DFT results

According to vdW-DF-cx, Ba3HfTi2O9 in P-3m1, No. 164 has an E_form of -3.53 eV/atom.
At the DFT-LDA level, InGa3Al2Sb6 in Pmm2, No. 25 (remark: doubtful: the gap is so narrow that the bands may be inverted) shows a directionally averaged hole effective mass (harmonic mean) of 0.066 mₑ.
According to HSE06 hybrid DFT, Zr2SnN in R-3m, No. 166 has a Debye characteristic temperature from elastic data of 355.8 K.
At the DD-r2SCANH level, Ge4RuP4 in P1, No. 1 (+3% (001) biaxial strain, out-of-plane dimension fixed) shows a calculated VBM–CBM gap of 1.39 eV.
According to DFT-LDA, CrIr in Pmma, No. 51 has a density of states N(E) averaged over approximately EF ± 0.2 eV of 0.877 states/eV per atom and an average band velocity magnitude at EF of 3.856 10⁵ m/s.
At the DFT-LDA level, In2Ga5P3Bi4 in R3m, No. 160 (keeping the In2Ga5P3Sb4 lattice) shows a calculated VBM–CBM gap of 0.00 eV.
According to HSE06 hybrid DFT, NbAuB in P-62m (on the lattice of NbNiB) has a calculated VBM–CBM gap of 0.00 eV.
At the HSE06 hybrid DFT level, ZnO (zinc oxide) in P6_3mc, No. 186 ((11-20)-plane biaxial strain: -0.5%) shows a lowest ω_opt(Γ) (< 0 if imaginary) of 32.00 1/cm.
According to r2SCAN meta-GGA, ordered Mg2Si0.5Ge0.5O4 in F-43m, No. 216 has an E_form of -2.85 eV/atom.
At the HSE03 level, ordered Sr0.5Ca0.5Sn2Se3 in C2/m, No. 12 (remark: doubtful: it includes the strain energy of another functional's geometry) shows an energy relative to the composition-weighted average of CaSn2Se3 and SrSn2Se3 in their Immm forms of -3.580 meV per atom.
According to r2SCAN meta-GGA, CrAu5 in Cmmm (on the lattice of WAu5) has a lowest ω_opt(Γ) (< 0 if imaginary) of 53.96 1/cm.
At the HSE06 hybrid DFT level, RbScO2 in P63/mmc (at 6 GPa) shows a calculated VBM–CBM gap of 5.10 eV.
According to DFT-LDA, NaInCl4 in I-4 has a calculated smallest direct gap of 3.279 eV.
According to r2SCAN meta-GGA, Pt3STe3Se2 in R3, No. 146 (remark: doubtful: it includes the strain energy of another functional's geometry) has an E_form of -0.41 eV/atom.
At the SevenNet-l3i5 (machine-learned potential) level, V2Pt3Zn in P4/mmm, No. 123 (remark: without LO-TO splitting) shows a maximum zone-center phonon frequency (no LO-TO splitting) of 275 1/cm.
According to PET-OMAD-S (machine-learned potential), BaMg2Sb2 in Fddd has a K0 of 35 GPa.
At the HISS level, CsAcS2 in R-3m, No. 166 shows a calculated VBM–CBM gap of 3.94 eV.
At the r2SCAN-L level, SrTe2 in I4/mcm, No. 140 shows a volume of 35.0 Å³/atom.
At the HSE06 hybrid DFT level, HfSiP2 in Pm, No. 6 shows a volume of 16.5 Å³/atom.
According to DFT (PBEsol), Mg4S3O5 in R3, No. 146 has a GH of 44.80 GPa, an E_VRH of 116.2 GPa, a highest zone-center phonon frequency of the computed cell of 768.7 1/cm, an energy relative to the composition-weighted average of MgO2 and MgS2 in their Pa-3 forms of 19.53 meV per atom, a Poisson's ratio (Voigt–Reuss–Hill average) of 0.297 and an aggregate compressional wave velocity VP of 7.178 km s⁻¹.
At the RPA@r2SCAN level, Hf3SiO8 in I-42m, No. 121 shows an E_form of -3.56 eV/atom.
At the DFT-LDA level, Sn6CSi3 in R3m, No. 160 shows a density of states N(E) averaged over approximately EF ± 0.2 eV of 0.324 states/eV per atom.
According to r2SCAN meta-GGA, RbAuC2 in P4/mmm, No. 123 (under uniaxial strain of -3% in the [001] direction) (remark: without LO-TO splitting) has a maximum zone-center phonon frequency (no LO-TO splitting) of 2138 1/cm. In experiments on unstrained RbAuC2 (P4/mmm), the highest zone-centre phonon is 1991 cm⁻¹ (powder, Raman).
At the r2SCAN meta-GGA level, ordered Al0.5In0.5Se in P4/mmm, No. 123 shows a density of states N(E) averaged over approximately EF ± 0.4 eV of 0.428 states/eV per atom, a highest zone-center phonon frequency of the computed cell of 168.5 1/cm and an energy relative to the composition-weighted average of InSe and AlSe in their Fm-3m forms of 51.81 meV per atom.